## Be2CsBO3F2 (space group R32, rhombohedral)
PBEsol results
volume per atom: 13.5 Å³ per atom
observed: volume = 13.58 Å³/atom (293 K, diffraction)

## AlVBa3O6 (space group C2/c, monoclinic)
PBE+U results
volume per atom: 15.8 Å³ per atom

## Ni5PdFeMn (space group P4/mmm, tetragonal)
AM05 results
volume per atom: 11.3 Å³ per atom

## V2ZrHf2O10 (space group R3m, rhombohedral)
r2SCAN results
volume per atom: 10.0 Å³ per atom

## HfBaO2 (space group R3m, rhombohedral)
MACE-MPA-0 (machine-learned potential) results
volume per atom: 20.0 Å³ per atom

## SnHfS2Se2 (space group Pm, monoclinic)
rev-vdW-DF2 results
volume per atom: 24.9 Å³ per atom

## rock-salt yttrium monoantimonide
PBE+SOC results
volume per atom: 29.8 Å³ per atom
observed: volume = 29.28 Å³/atom (diffraction)

## MgSnPbS3 (space group I4mm, tetragonal)
PET-OMAD-S (machine-learned potential) results
volume per atom: 22.8 Å³ per atom

## Al4NPSb2 (space group R3m, rhombohedral)
PET-MAD-S 1.6 (machine-learned potential) results
volume per atom: 21.8 Å³ per atom

## germanium (Ge), at p = 8 GPa
CHGNet 0.3.0 (machine-learned potential) results
volume per atom: 21.8 Å³ per atom
observed: Ge (Fd-3m) at ambient pressure: volume = 22.63 Å³/atom (298 K, diffraction)

## ordered InTe0.5Se0.5 (space group P3m1, trigonal)
r²SCAN+D3(BJ) results
volume per atom: 32.6 Å³ per atom

## LaNi2SnSi (space group I4mm)
r2SCAN results
volume per atom: 18.5 Å³ per atom

## MoVTaC2 (space group R3m, rhombohedral), ε_[1-100] = +1.5%, uniaxial
PBE results
volume per atom: 11.7 Å³ per atom

## yttrium orthotantalate (YTaO4) (space group P-4m2, tetragonal)
PBE results
volume per atom: 11.6 Å³ per atom
observed: YTaO4 (P2/c): volume = 12.25 Å³/atom (diffraction)

## Ge7Sn (space group Amm2)
r2SCAN results
volume per atom: 24.4 Å³ per atom

## Tl (space group P63/mmc)
LDA results
volume per atom: 27.9 Å³ per atom
observed: volume = 28.04 Å³/atom (5 K, diffraction)

## NbZrSi2 (space group P21/m, monoclinic)
PET-OMat-S (machine-learned potential) results
volume per atom: 16.6 Å³ per atom

## Sn2CoAu (space group P3m1, trigonal)
PBEsol results
volume per atom: 19.1 Å³ per atom

## InBN2 (space group P3m1, trigonal)
LDA results
volume per atom: 9.7 Å³ per atom

## PdNi3Ag2Sn2 (space group Pm), -0.75% biaxial strain in the (010) plane
SevenNet-0 (machine-learned potential) results
volume per atom: 15.5 Å³ per atom

## ZrHfPb2O6 (space group Fm-3m, cubic)
PBE results
volume per atom: 14.6 Å³ per atom

## HgZnS2 (space group R3m), at 6 GPa
PBE results
volume per atom: 21.5 Å³ per atom

## AlGaBiInSb4 (space group Aem2, orthorhombic), biaxial ε∥ = -3%, (100) plane
r2SCAN results
volume per atom: 33.4 Å³ per atom

## TaW7 (space group P-4m2, tetragonal)
rVV10 results
volume per atom: 17.0 Å³ per atom